Calculated properties

Calculations on divanadium hydride (V2H) (#134) with r²SCAN yield a volume per atom of 9.7 A^3/atom. Calculations on thallium(III) fluoride (TlF3) (#221) with r²SCAN yield a volume per atom of 20.0 A^3/atom. In the lab, TlF3 (Pnma) shows a volume of 12.25 Å³/atom (diffraction).